Simulation summary

Within HSE06, tetragonal ditungsten boride (I4/mcm, tetragonal) (uniaxial [001] strain of -2.25%, laterally clamped) is found to have a computed bandgap energy of 0.00 eV. As measured, unstrained W2B (I4/mcm) has a band gap of 0 eV (a metal, no gap).

C4MnNTe5 (C2/c) was studied in HSE06+D3(BJ), where its computed bandgap energy equals 0.00 eV.

Within r2SCAN, rhombohedral Na2ScInCl6 (R3, rhombohedral) (R3-ordered, unlike-pair fraction 38%) is found to have a computed bandgap energy of 2.77 eV.

tetragonal ZnY2Pd3 (P4/mmm, tetragonal) ((001) plane strained biaxially by -1%) was studied in PBEsol, where its computed bandgap energy equals 0.00 eV.